Cd2Hg3ZnTe6 (Cm, #8), (010) surface plane, thickness t = 13.5 Å
functional: DFT-r2SCAN
E_vac − E_VBM: 5.21 eV

Tl3Al2GaSe5Te (Cm, #8)
functional: PBE+D3(BJ)
enthalpy of formation: -0.38 eV per atom

Pb4SnSe5 (R-3m, #166), (11-20) surface plane, thickness t = 6.6 Å
functional: DFT-PBE
specific surface energy: 0.45 J/m²

PtNiSi2 (P4mm, #99), (110) surface plane, thickness t = 6.9 Å
functional: DFT-r2SCAN
remark: doubtful
workfunction: 5.00 eV

IrCoAl2 (Fm-3m, #225), (110) surface plane, thickness t = 8.3 Å
functional: RPBE
workfunction: 4.68 eV

SnSi3C4 (P-43m)
functional: PBEsol+D3(BJ)
enthalpy of formation: 0.06 eV per atom

PdNi3, thin film exposing the (110) face, ~8 Å slab cut parallel to {111} of the cubic parent structure, with Pt occupying the outermost Pd sites
functional: DFT-r2SCAN
workfunction: 5.02 eV

ScCu2AlO4 (C2/m, #12)
functional: DFT (LDA)
remark: doubtful
harmonic mean of the directional hole effective masses: 5.865 m0

InGa5Te5Se (Cm, #8)
functional: PBE+D3(BJ)
cell parameter a: 17.21 Å
lattice parameter b: 4.087 Å
c-axis length: 10.37 Å
density: 5.525 g cm⁻³
⟨d_NN⟩: 2.581 Å
lattice angle β of the conventional cell: 103.4 deg

Co, thin film exposing the (111) face, thickness of about 14 Å, with substitution of the outermost Co by Rh
functional: LDA (VWN)
total magnetic moment per atom: 1.29 μ_B/atom

rutile MgF2 (P42/mnm), S substituting for F, 1 in 16
functional: DFT-PBEsol
substitution energy E_sub: 6.77 eV

Pb2CGe (R3m), (11-20) surface, 4.0 Å film
functional: DFT-PBEsol
E_vac − E_VBM: 4.47 eV

Ga2TeSe (R3m, #160), 2D slab, layer count 1
functional: PBE+D3
remark: doubtful
electron affinity: 4.17 eV

Sn4GeCSi10 (Cm)
functional: SevenNet-0 (machine-learned potential)
enthalpy of formation: 0.22 eV per atom

Tl2TiF6 (P-3m1, #164), (11-20) surface plane, thickness t = 11.8 Å
functional: PBEsol+U
E_vac − E_VBM: 7.52 eV

c-BN, (110) surface plane, thickness t = 3.8 Å
functional: DFT-PBE
electron affinity: 5.69 eV
experiment: BN (cubic, F-43m): electron affinity -0.3 eV

PbSnTe2 (C2/m, #12), (010) surface plane, thickness t = 11.5 Å
functional: r2SCAN+rVV10
remark: doubtful: it includes the strain energy of another functional's geometry
specific surface energy: 0.51 J/m²

stannite Cu2ZnGeSe4 (I-42m, #121), substitutional mercury impurity at the copper site, 1 of 8 replaced
functional: PET-OMat-S (machine-learned potential)
substitution energy E_sub: 0.73 eV

ZrO2, thin film exposing the (100) face, thickness of about 8 Å, with substitution of the outermost O by Se
functional: DFT-PBEsol
E_vac − E_VBM: 6.41 eV

Ba2ZrSnO6 (P4/mmm, #123), neutral copper in an interstitial position, cell size N_atoms = 30
functional: DFT-PBE
calculated widest gap in the density of states around E_F: 1.308 eV
calculated HOMO-LUMO gap: 0.000 eV
experiment: undoped BaZr0.5Sn0.5O3 (alloy, Pm-3m): band gap 4.2 eV (UV-vis diffuse reflectance at room temperature)

HfSnO4 (Pmn21, #31), neutral oxygen monovacancy (next to 3 Sn), cell size N_atoms = 24
functional: DFT-PBE
mean radial displacement of the defect's first coordination shell (positive outward): -0.031 Å
largest displacement of a host atom: 0.210 Å

Fe, (001) film, about 14 Å thick
functional: DFT-PBEsol
remark: doubtful
cell parameter a: 2.406 Å
⟨d_NN⟩: 2.406 Å
distance between the outermost atomic planes: 12.65 Å

NiCuSe2S2 (P2/m)
functional: PET-OMat-S (machine-learned potential)
polycrystalline shear modulus in the Voigt-Reuss-Hill approximation: 16.01 GPa
VRH Young's modulus: 45.01 GPa

TaVW2O11 (R3m, #160)
functional: PET-MAD-S 1.6+D3(BJ) (machine-learned potential)
frequency of the highest optical mode at Γ in the computed cell: 1059 1/cm

LiPt6Pd (P4/mmm, #123), substitutional gallium impurity at the lithium site, 1 of 4 replaced
functional: DFT-PBE
substitution energy E_sub: -0.02 eV

NbVO5 (Pmn21, #31), (100) surface plane, thickness t = 9.3 Å
functional: DFT-r2SCAN
E_vac − E_VBM: 7.07 eV

InScO3 (C2/m), (001) surface, 6.6 Å film
functional: optB88-vdW
remark: doubtful: it includes the strain energy of another functional's geometry
specific surface energy: 0.91 J/m²

Sn3Ge3Si2 (P3m1, #156), neutral tin antisite on the silicon site (next to 1 Ge and 3 Sn), cell size N_atoms = 32
functional: DFT-PBE
mean radial displacement of the defect's first coordination shell (positive outward): 0.148 Å
largest displacement of a host atom: 0.155 Å

LaCuOS (P4/nmm, #129), (100) surface plane, thickness t = 5.9 Å
functional: DFT (LDA)
calculated direct gap E_g,dir: 1.351 eV
experiment: bulk LaCuOS (tetragonal, P4/nmm): band gap 3.14 eV (direct)

Ag2S (Cmcm), (010) surface, 14.8 Å film
functional: DFT-r2SCAN
electron affinity: 4.45 eV
experiment: Ag2S (P21/c): electron affinity 3.66 eV

GeSi2N4 (Cc), neutral N vacancy (site 4 of 4), 28-atom cell
functional: WC
total spin moment per cell: 1 μB
maximum site-projected spin moment: 0.199 μB

InAl2P2As (P3m1, #156), (11-20) surface plane, thickness t = 8.0 Å
functional: MACE-MPA-0 (machine-learned potential)
specific surface energy: 0.62 J/m²